We ran HSE06 on Te [R-3] and found that its V/N is 38.5 A^3/atom. In the lab, Te (P3121) shows a volume of 34.00 Å³/atom (diffraction).
When rutile SnO2 (+2.4% biaxial strain in the (110) plane) is calculated with PBEsol on HSE06 bands+SOC, the isotropically averaged electron mobility μe at 300 K is 436.7 cm²/Vs, the electron mobility (strain-plane average, 300 K) is 460.7 cm²/Vs and the electron drift mobility at 300 K, perpendicular to the strain plane is 388.6 cm²/Vs. Experiment gives SnO2 (rutile, P42/mnm) an electron mobility of 240 cm²/(V s) (highest reported, undoped).